{"compound": "CoNiCu3", "space_group": "Imm2", "method": "PBEsol+DMFT", "largest long-lived d-shell local moment in the paramagnetic state [μ_B]": 1.163, "maximum instantaneous local moment of a d shell [μ_B]": 1.656, "ratio of the quasiparticle effective mass to the band mass": 3.086}
{"compound": "ZrAlGe", "space_group": "Cmcm", "method": "PET-OMat-S (machine-learned potential)", "lowest ω_opt(Γ) (< 0 if imaginary) [cm^-1]": 99.14}
{"compound": "LaSm5IrSe2", "space_group": "Amm2", "system": "on the lattice of LaLu5IrSe2", "method": "PBEsol", "net spin moment [μB/atom]": 3.54}
{"compound": "MgCa", "space_group": "Pm-3m", "method": "GW (G0W0@PBE)", "remark": "doubtful", "average Fermi velocity [10⁵ m/s]": 6.390}
{"compound": "CoNi2Ga", "space_group": "P4/mmm", "method": "PBEsol", "calculated density [g cm⁻³]": 9.271, "mean distance to the closest neighbouring atom [Å]": 2.484, "a-axis length [Å]": 3.513, "c-axis length [Å]": 3.570, "average Co-site bond length (12 nearest neighbors) [Å]": 2.498}
{"compound": "In2Al2NAs3", "space_group": "Cmmm", "method": "HSE06", "remark": "doubtful: it includes the strain energy of another functional's geometry", "formation enthalpy [eV per atom]": 0.14}
{"compound": "Pd4In3", "space_group": "I4/mmm", "method": "SOGGA11", "D(E) averaged from about 0.2 eV below to about 0.2 eV above EF [states/eV per atom]": 0.439}
{"compound": "C2H5O3Re", "space_group": "P21/c", "system": "at 6 GPa", "method": "SG4", "remark": "doubtful", "directional harmonic mean hole mass ⟨1/mh*⟩⁻¹ [m0]": 3.008}
{"compound": "K3Cl2Br", "space_group": "P-3m1", "method": "TPSS", "theoretical E_gap [eV]": 5.12}
{"compound": "Rb4AuI2Cl", "space_group": "P2/m", "method": "HSE06", "theoretical E_gap [eV]": 3.91}
{"compound": "TiSiGe", "space_group": "Fdd2", "system": "+1% uniaxial strain along [100]", "method": "PBEsol", "average volume per atom [Å³ per atom]": 14.8}
{"compound": "TaCu", "space_group": "P4/mmm", "method": "r²SCAN", "D(E) averaged from about 0.2 eV below to about 0.2 eV above EF [states/eV per atom]": 0.825, "average Fermi velocity [10⁵ m/s]": 4.982}
{"compound": "PdAuSn", "space_group": "F-43m", "method": "MN15-L", "reflectance R at λ = 589 nm [%]": 69.86, "real refractive index (589 nm)": 0.962, "imaginary part of the refractive index at 589 nm": 2.986, "real refractive index (193 nm)": 1.219, "imaginary part of the refractive index at 193 nm": 1.626}
{"compound": "KAsHf2O6", "space_group": "Amm2", "system": "at 9 GPa", "method": "PBEsol", "electron effective mass m* [m0]": 1.07}
{"compound": "CS2", "space_group": "P42/mnm", "system": "at 1.5 GPa", "method": "LDA", "electron effective mass m* [m0]": 0.69}
{"compound": "Sr4MgZn3", "space_group": "Cmmm", "method": "r²SCAN", "D(E) averaged from about 0.4 eV below to about 0.4 eV above EF [states/eV per atom]": 0.734, "ΔE vs. P4/mmm order [meV/atom]": -12.67}
{"compound": "CsScH2P2O8", "space_group": "P21/c", "system": "+3% uniaxial strain along [100]", "method": "r²SCAN", "largest P–ligand distance in the first coordination shell [Å]": 1.607, "strain averaged over the two transverse directions [%]": -0.821}
{"compound": "ZrRuCoAl", "space_group": "F-43m", "method": "PET-OMat-S (machine-learned potential)", "vL (polycrystal) [km s⁻¹]": 6.127, "polycrystalline transverse sound velocity [km s⁻¹]": 3.335, "elastic-constant Debye temperature TD [K]": 451.7}
{"compound": "CaPbHfNbO6", "space_group": "P4/nmm", "method": "PBEsol", "formation enthalpy [eV per atom]": -2.71}
{"compound": "LaSm3N4", "space_group": "Pm-3m", "system": "-3.6% uniaxial strain along [110]", "method": "r²SCAN", "theoretical E_gap [eV]": 0.00}
{"compound": "MoTlO4", "space_group": "Cmmm", "method": "r²SCAN", "vL (polycrystal) [km s⁻¹]": 5.706, "polycrystalline transverse sound velocity [km s⁻¹]": 2.766, "elastic-constant Debye temperature TD [K]": 394.8}
{"compound": "Sr2MnReO6", "space_group": "Fm-3m", "method": "r²SCAN", "remark": "doubtful", "D(E) averaged from about 0.2 eV below to about 0.2 eV above EF [states/eV per atom]": 0.454, "spin polarization around the Fermi energy [%]": -27.21, "largest local magnetic moment (spin contribution) [μ_B]": 3.892}
{"compound": "cubic perovskite BaFeO3", "experiment": "saturation moment per atom 0.7 μB (cubic perovskite, powder, in a saturating field, magnetisation)", "method": "LDA", "net spin moment [μB/atom]": 0.70}
{"compound": "Lu2Sc6SbAs7", "space_group": "Imm2", "system": "-1% uniaxial strain along [010]", "method": "r²SCAN", "largest Sb–ligand distance in the first coordination shell [Å]": 2.912, "strain averaged over the two transverse directions [%]": 0.168}
{"compound": "Ni3AgCu4In4", "space_group": "P3m1", "method": "PET-OMat-S (machine-learned potential)", "formation enthalpy [eV per atom]": 0.04}
{"compound": "Pt7Al", "space_group": "Fm-3m", "system": "+3% uniaxial strain along [111], other dimensions held", "method": "HSE06", "remark": "doubtful: the average over energy may be far from the value at the Fermi level itself, and can even change the other way", "D(E) averaged from about 0.2 eV below to about 0.2 eV above EF [states/eV per atom]": 0.838}
{"compound": "Ca4TiRuO8", "space_group": "Cmmm", "method": "r²SCAN", "theoretical E_gap [eV]": 0.00}
{"compound": "B-Ta2O5", "space_group": "C2/c", "system": "+1.5% biaxial strain in the (001) plane", "method": "r²SCAN", "energy relative to the unstrained structure [meV/atom]": 4.480, "avg. in-plane stress (+ = tension) [GPa]": 4.215}
{"compound": "Hf2CAs", "space_group": "P63/mmc", "method": "v2-sregTM", "theoretical E_gap [eV]": 0.00}
{"compound": "C3H5N3O8", "space_group": "Cmc21", "experiment": "volume 10.48 Å³/atom (293 K, diffraction)", "method": "r2SCAN+rVV10", "average volume per atom [Å³ per atom]": 9.7}
{"compound": "NiInSn", "space_group": "F-43m", "method": "PET-OMat-S (machine-learned potential)", "shear modulus (VRH average) [GPa]": 34.60, "modulus of elasticity (Hill average) [GPa]": 90.44, "elastic stiffness c11 [GPa]": 131.1, "elastic stiffness c12 [GPa]": 51.62, "elastic stiffness c44 [GPa]": 31.54, "Poisson's ratio from the Hill-averaged bulk and shear moduli": 0.307}
{"compound": "Y6Al2O", "space_group": "Fm-3m", "method": "r²SCAN", "D(E) averaged from about 0.2 eV below to about 0.2 eV above EF [states/eV per atom]": 0.862, "shear modulus (VRH average) [GPa]": 39.91, "modulus of elasticity (Hill average) [GPa]": 99.54, "elastic stiffness c11 [GPa]": 107.6, "elastic stiffness c12 [GPa]": 44.49, "elastic stiffness c44 [GPa]": 46.69}